Formula	Space group	Case	Theory	Remark	Volume per atom [Å³/atom]	lab value
CaSO4	F-43m, No. 216	uniaxial strain ε = -1% along [111]	RPBE	-	26.5	unstrained CaSO4 (Cmcm): volume = 12.71 Å³/atom (diffraction)
MoGeSi	I4mm	+3% biaxial strain in the (001) plane	PET-MAD-S 1.6 (machine-learned potential)	-	14.9	-
Sc2InN3	C2/m	C2/m order with 39% unlike pairs	DFT-PBEsol	-	11.7	-
GaIn5N6	Pmm2, No. 25	+1.5% isotropic strain within the (001) plane	GFN1-xTB (tight binding)	-	16.7	-
Nb2O5	Pmmn, No. 59	-	DFT-PBEsol	-	13.9	Nb2O5 (C2/c): volume = 11.91 Å³/atom (diffraction)
Al5Ni4Co	P4/mmm, No. 123	uniaxial strain ε = +0.5% along [100]	PET-MAD-S 1.6 (machine-learned potential)	-	11.7	-
WTa3C4	C2/m, No. 12	-3% isotropic strain within the (001) plane	DFT-PBE	-	10.6	-
Pt2ThSi2	I4/mmm, No. 139	-2.4% isotropic strain within the (100) plane	DFT-r2SCAN	-	17.5	-
Al3RhRu5Ti3	P4mm, No. 99	uniaxial strain ε = +3% along [100]	PET-OMat-S (machine-learned potential)	-	14.3	-
NbSnHfSe6	P3m1, No. 156	-	rev-vdW-DF2	-	24.2	-
Li2CO3	C2/m, No. 12	-	DFT-PBE	-	9.4	Li2CO3 (C2/c): volume = 9.74 Å³/atom (diffraction)
SiO2	P6322, No. 182	-1.2% isotropic strain within the (0001) plane	DFT-PBEsol	-	15.5	unstrained SiO2 (P3221): volume = 12.57 Å³/atom (diffraction)
LaAu3SiAl	P2/m, No. 10	uniaxial strain ε = -3% along [100]	PET-MAD-S 1.6 (machine-learned potential)	-	19.4	-
PbZrO3	P4mm	-0.75% biaxial strain in the (001) plane	DFT (LDA)	-	13.9	unstrained PbZrO3 (Pbam): volume = 14.25 Å³/atom (300 K, diffraction)
TaC	P3m1, No. 156	-	DFT-PBE	-	14.1	TaC (Fm-3m): volume = 11.04 Å³/atom (diffraction)
VTiSiGe	Pm, No. 6	-0.8% isotropic strain within the (010) plane	DFT-PBEsol	-	14.0	-
Hf4ZrN5	R-3m	-	PET-OMat-S (machine-learned potential)	-	11.8	-
ordered CdS0.75Se0.25	R-3m, No. 166	at 1.5 gigapascals	PET-OMat-S (machine-learned potential)	-	21.1	-
Ti2LuS4I	P4/mmm, No. 123	-	DFT-PBE	-	25.3	-
HfZr2S6	P-3m1, No. 164	-	DFT-PBE	-	20.3	-
ordered Mg0.25Zn0.75S	Pmm2, No. 25	+3% isotropic strain within the (001) plane	DFT-PBE	-	21.3	-
NiSi	Pmmn	-1.2% uniaxial strain along [010]	MACE-MPA-0 (machine-learned potential)	doubtful: it relaxed to a cell whose proportions differ from the given one's by over 8%	11.5	unstrained NiSi (Pnma): volume = 12.15 Å³/atom (diffraction)
ordered Cu2Sb0.5As0.5	P4mm, No. 99	-	LAK	-	16.0	-
PbCaRu2O6	I-42m	-	optB88-vdW	-	12.2	-
In2Pt	Fm-3m, No. 225	-	DFT-PBEsol	-	21.6	volume = 21.37 Å³/atom (diffraction)
CrPS4	C2/m, No. 12	ferromagnetic (110) planes stacked antiferromagnetically	optB88-vdW	-	20.3	CrPS4 (C2): volume = 20.16 Å³/atom (diffraction)
Ru2AlKO6	Imm2, No. 44	-1% isotropic strain within the (001) plane	DFT-PBEsol	-	10.5	-
CuCl2	P4/mmm, No. 123	-	GFN1-xTB (tight binding)	-	23.5	CuCl2 (C2/m): volume = 21.92 Å³/atom (diffraction)
ordered Ta0.5Nb0.5SbO5	Pm, No. 6	+0.75% isotropic strain within the (100) plane	PET-OMAD-S (machine-learned potential)	-	13.9	-
InGa2As3	C2221	-	DFT-PBEsol	-	24.4	-
fluorite-type Al2Cu	Fm-3m	-	EAM (force field)	-	17.0	Al2Cu (I4/mcm): volume = 14.96 Å³/atom (diffraction)
WC-type NbN	-	-	PET-OMAD-S (machine-learned potential)	-	10.7	volume = 10.44 Å³/atom (diffraction)